Simulation summary

CdI2-type HfS2 | PBE+D3(BJ) | mean atomic volume 21.6 Å3/atom
BAlAsSb (R3m) | PBEsol | mean atomic volume 20.5 Å3/atom
WC-type MoC, (11-20) slab, 10.2 Å thick film | LDA | workfunction 4.57 eV; vs measured: MoC (phase not stated): work function 3.8 eV
WAs2 (C2/m), (100) surface, 12.0 Å film | r²SCAN | density of states within about 0.2 eV of the Fermi energy 0.541 states/eV per atom
zinc blende SiGe, (110) slab, hydrogen-terminated film, 9.8 Å thick | HSE06@PBE | ionisation energy 4.81 eV
Mg2GeSnN4 (Pc) | PET-MAD-S 1.6 (machine-learned potential) | K0 138 GPa
ZnCuAgPt (Pmm2), (110) slab, 8.9 Å thick film | optB88-vdW | calculated energy gap 0.00 eV
SrSi2 (R-3m), (11-20) surface, 7.8 Å film | PBEsol | surface energy γ 0.98 J m-2
Al4GaSb5 (R3m), (11-20) slab, 4.4 Å thick film | LDA (remark: doubtful: it includes the strain energy of another functional's geometry) | surface energy γ 0.61 J m-2
MnCs2H3F3 (Fmm2) | revPBE | orientationally averaged effective hole mass (harmonic average) 3.000 m0 | largest atomic spin magnetic moment 2.766 μB
Al2SbAs (P4mm), sheet, layer count 1 | LDA (remark: doubtful) | electron affinity 4.82 eV
AlGaNP (P3m1), (11-20) slab, 3.5 Å thick film | PBE+D4 | electron affinity 3.21 eV
AlBAs2 (I2_12_12_1) | r²SCAN | calculated largest spacing between adjacent energy levels near the Fermi level 1.164 eV | calculated HOMO-LUMO gap 1.164 eV
Pb3GeSe4, sheet | PBE | effective mass of electrons 0.22 m0
GaInAsP (Pmm2), neutral Ga antisite on the As site (next to 4 Ga), 24-atom host supercell, chemical potentials taken from the elemental phases | PBEsol | formation enthalpy 1.99 eV
Al9Ta2Ti (C2/m) | r2SCAN+rVV10 | density of states within about 0.4 eV of the Fermi energy 0.249 states/eV per atom
NiO (Fm-3m), (110) surface, 8.6 Å film | rev-vdW-DF2 (remark: doubtful) | workfunction 5.12 eV; vs measured: NiO (Fm-3m): work function 6.3 eV (photoemission spectroscopy)
zinc-blende InP (F-43m), (110) surface, 4.2 Å film | PBE+D3(BJ) | electron affinity 3.61 eV; vs measured: electron affinity 4.51 eV ((110) face, photoemission ionisation energy less the band gap)
B8As3PSb4 (I-4m2) | MACE-MPA-0 (machine-learned potential) | longitudinal acoustic velocity (polycrystalline average) 6.120 km/s | speed of sound (shear waves, polycrystal) 3.141 km/s | Debye temperature (elastic) 417.9 K
NiPtW (Imm2), (010) slab, 3.8 Å thick film | PBE | density of states within about 0.2 eV of the Fermi energy 1.386 states/eV per atom
CdCaBr4 (C2/m), sheet, 2 monolayers | LDA | cleaving energy 0.14 J m-2
Nb3HfO8 (Pmmm) | PET-OMat-S (machine-learned potential) | Debye temperature (elastic) 547.1 K
WC-type ZrS (P-6m2) | PBE | a-axis length 3.448 angstrom | c-axis length 3.456 angstrom | calculated density 5.753 g/cc | average nearest-neighbor distance ⟨dNN⟩ 2.636 angstrom | minimum nearest-neighbour distance 2.636 angstrom; vs measured: a = 3.446, c = 3.445 Å (powder)
AlInSb2 (R3m), (11-20) slab, 6.8 Å thick film | PET-MAD-S 1.6+D3(BJ) (machine-learned potential) | surface energy γ 0.67 J m-2